formula  method  V/N [Å3/atom]  experimental value
alpha-PbO2-type magnesium fluoride  r2SCAN  10.7  MgF2 (P42/mnm): volume 10.88 Å³/atom (diffraction)